Computed values

With r2SCAN, we obtain for BaAgGe (space group Imm2) a cell volume per atom of 26.5 Å³/atom.
Calculations on AgCuHgGeS4 (space group I-4) with r2SCAN yield a cell volume per atom of 21.4 Å³/atom.
With r2SCAN, we obtain for Mg2GaPN4 (space group Pmn21, no. 31) a cell volume per atom of 11.0 Å³/atom.
Calculations on CdAsP (space group Pna21, no. 33) with r2SCAN yield a cell volume per atom of 25.3 Å³/atom.
Calculations on the Lu-Al compound Lu3Al (space group P63/mmc, no. 194) with r2SCAN yield a cell volume per atom of 24.6 Å³/atom.
Calculations on ScIn2S4 (scandium indium sulfide) (space group Imma, no. 74) with r2SCAN yield a cell volume per atom of 23.3 Å³/atom.
With r2SCAN, we obtain for chalcopyrite silver thioaluminate a cell volume per atom of 21.2 Å³/atom. Measurements on it find a volume of 20.80 Å³/atom (diffraction).
Calculations on Hf2TiN2 (hafnium titanium nitride) (space group R-3m, no. 166) with r2SCAN yield a cell volume per atom of 13.0 Å³/atom.
Calculations on MgMnTiO4 (space group P4322) with r2SCAN+U yield a cell volume per atom of 11.3 Å³/atom.
With r2SCAN, we obtain for SrRh3Si2 (strontium rhodium silicide) (space group Imma, no. 74) a cell volume per atom of 16.5 Å³/atom.
Calculations on RbTaS5 (rubidium tantalum sulfide) (space group P21/c, no. 14) with r2SCANh yield a cell volume per atom of 25.2 Å³/atom.
Calculations on AgCdAlTe3 (space group I-42d) with r2SCAN+rVV10 yield a cell volume per atom of 31.6 Å³/atom.
Calculations on LiNbO3-type zinc tin trioxide with HSE06 yield a cell volume per atom of 11.2 Å³/atom.
Calculations on BaZnOSe (space group Cmcm) with HSE06 yield a cell volume per atom of 21.0 Å³/atom.
Calculations on X1-lanthanum monosilicate with HSE06 yield a cell volume per atom of 14.7 Å³/atom.
With r2SCAN, we obtain for HoNi2B2 (space group C2/c) (no spin) a cell volume per atom of 11.8 Å³/atom. In experiments on HoNi2B2 (C2/c), the volume is 12.08 Å³/atom (diffraction).
With r2SCANh, we obtain for BaCdO2 (barium cadmium oxide) (space group Pnma, no. 62) a cell volume per atom of 16.8 Å³/atom. As measured, it has a volume of 16.86 Å³/atom (diffraction).
Calculations on strontium yttrate (SrY2O4) (space group Pnma, no. 62) with r2SCAN yield a cell volume per atom of 14.6 Å³/atom. Measurements on it find a volume of 14.58 Å³/atom (diffraction).
Calculations on NbMoC (space group Fdd2) with r2SCAN+rVV10 yield a cell volume per atom of 13.1 Å³/atom.
Calculations on the Ba-Pt compound BaPt (space group P63/mmc, no. 194) with PBEsol yield a cell volume per atom of 29.2 Å³/atom. Measurements on it find a volume of 30.01 Å³/atom (293 K, diffraction).
Calculations on SrMgSi (space group Pnma) with r2SCAN yield a cell volume per atom of 25.3 Å³/atom.
With r2SCAN, we obtain for La4Cu3O4S4 (space group I-42m, no. 121) a cell volume per atom of 17.8 Å³/atom.
Calculations on CaBi2Se4 (calcium bismuth selenide) (space group R-3m, no. 166) with rev-vdW-DF2 yield a cell volume per atom of 28.3 Å³/atom.
With HSE06, we obtain for BeZnSi2As4 (space group I-4) a cell volume per atom of 20.2 Å³/atom.
With r2SCAN, we obtain for TiV2Mo3B4 (titanium vanadium molybdenum boride) (space group Amm2, no. 38) a cell volume per atom of 10.8 Å³/atom.
With r2SCAN, we obtain for LiMgIn (space group Cmcm) a cell volume per atom of 20.7 Å³/atom.
With r2SCAN, we obtain for Sc2S3-type lutetium sesquiselenide a cell volume per atom of 27.1 Å³/atom.
Calculations on AgIn3Sb2Te2 (space group P-4m2, no. 115) with r2SCAN+rVV10 yield a cell volume per atom of 34.1 Å³/atom.
With r2SCAN+rVV10, we obtain for CsTl4Sb2 (cesium thallium antimonide) (space group Cmmm, no. 65) a cell volume per atom of 34.8 Å³/atom.
With vdW-DF3-opt2, we obtain for titanium triselenide (TiSe3) (space group P21/m, no. 11) a cell volume per atom of 21.0 Å³/atom.
Calculations on the Y-Sc-Al compound YScAl (space group P63/mmc, no. 194) with r2SCAN yield a cell volume per atom of 24.1 Å³/atom.
Calculations on NaInSe2 (space group R-3m) with r2SCAN+rVV10 yield a cell volume per atom of 23.7 Å³/atom. As measured, it has a volume of 23.79 Å³/atom (diffraction).